formula	space group	case	theory	remark	result	measured
cubic Mg3CdSe4	P-43m	arsenic substitutional on selenium, site fraction 1/16	PBEsol	-	calculated largest Eg near the Fermi energy 1.581 eV; calculated occupied-unoccupied gap 0.000 eV	-
chalcopyrite cadmium germanium phosphide	-	titanium substitutional on cadmium, site fraction 1/8	HSE06	-	calculated largest Eg near the Fermi energy 1.375 eV; calculated occupied-unoccupied gap 1.375 eV; net spin magnetisation per cell 2 Bohr magnetons; maximum atom-resolved spin moment 1.401 Bohr magnetons	undoped CdGeP2 (I-42d): band gap 1.72 eV
orthorhombic Na3AlAs2	Ibam	selenium substitutional on arsenic, site fraction 1/16	HSE06	doubtful: the moment doesn't fit the electron count, so bands are partly filled on this k-mesh	calculated largest Eg near the Fermi energy 1.378 eV; calculated occupied-unoccupied gap 0.000 eV; net spin magnetisation per cell 0.749 Bohr magnetons; maximum atom-resolved spin moment 0.037 Bohr magnetons	-
tetragonal Cs2TiBr5I	I4mm	neutral vacancy on the titanium sublattice, 36-atom supercell	SCAN0	-	calculated largest Eg near the Fermi energy 2.933 eV; calculated occupied-unoccupied gap 2.933 eV	-
chalcopyrite CuGaTe2	I-42d	Pb substituting for Ga, 1 in 8	HSE06	-	calculated largest Eg near the Fermi energy 0.281 eV; calculated occupied-unoccupied gap 0.000 eV	undoped CuGaTe2 (chalcopyrite, I-42d): band gap 1.24 eV
YCd2SbO6	R3	Sn substituting for Sb, 1 in 4	LDA	doubtful: the moment doesn't fit the electron count, so bands are partly filled on this k-mesh	calculated largest Eg near the Fermi energy 1.767 eV; calculated occupied-unoccupied gap 0.000 eV	-
alpha-zinc orthovanadate	-	tungsten substitutional on zinc (site 2 of 2), site fraction 1/6	r2SCAN+D3(BJ)-ATM	-	calculated largest Eg near the Fermi energy 1.966 eV; calculated occupied-unoccupied gap 0.000 eV	undoped Zn3V2O8 (Cmce): band gap 2.96 eV (powder, UV-vis absorption edge with integrating sphere)
monoclinic GaAlBN3	Cc	neutral aluminum-on-nitrogen antisite defect (site 1 of 3), 36-atom supercell	r2SCAN+rVV10	-	calculated largest Eg near the Fermi energy 1.559 eV; calculated occupied-unoccupied gap 0.757 eV	-
cubic barium zirconate	-	-	TASK	-	calculated largest Eg near the Fermi energy 4.478 eV; calculated occupied-unoccupied gap 4.478 eV	band gap 4.8 eV (cubic perovskite, powder, UV-visible spectroscopy)
delafossite AgInO2	R-3m	Lu substituting for In, 1 in 7	HSE06	-	calculated largest Eg near the Fermi energy 1.912 eV; calculated occupied-unoccupied gap 1.912 eV	undoped AgInO2 (α, delafossite, R-3m): band gap 1.92 eV
anti-ReO3 copper nitride	-	silicon substitutional on nitrogen, x_Si = 11.1%	HSE06	-	calculated largest Eg near the Fermi energy 0.314 eV; calculated occupied-unoccupied gap 0.293 eV; net spin magnetisation per cell 1 Bohr magnetons; maximum atom-resolved spin moment 0.160 Bohr magnetons	undoped Cu3N (anti-ReO3, Pm-3m): optical gap 1.92 eV (UV-vis absorption)
monoclinic Rb2KTlI4	P2/m	neutral vacancy on the iodine sublattice (next to 1 K, 3 Rb and 2 Tl), 32-atom supercell	HSE06	-	calculated largest Eg near the Fermi energy 2.857 eV; calculated occupied-unoccupied gap 0.833 eV; net spin magnetisation per cell 1 Bohr magnetons; maximum atom-resolved spin moment 0.158 Bohr magnetons	-
Na2AcBiSe4	P2/m	-	r²SCAN	-	calculated largest Eg near the Fermi energy 1.794 eV; calculated occupied-unoccupied gap 1.794 eV	-
RbYIn2Cl6	R3	-	HSEsol	-	calculated largest Eg near the Fermi energy 4.256 eV; calculated occupied-unoccupied gap 4.256 eV	-
Rb2H2SeO2Cl4	Cmc21	N substituting for O (3-fold site), 1 in 8	r2SCANh	doubtful: the cell's symmetry or starting geometry may have kept it from a lower structure	calculated largest Eg near the Fermi energy 3.069 eV; calculated occupied-unoccupied gap 0.579 eV; maximum atom-resolved spin moment 0.198 Bohr magnetons	-
tetragonal RaCd2P2	I4/mmm	neutral vacancy on the phosphorus sublattice, 25-atom supercell	mBJ	-	calculated largest Eg near the Fermi energy 1.016 eV; calculated occupied-unoccupied gap 0.000 eV	-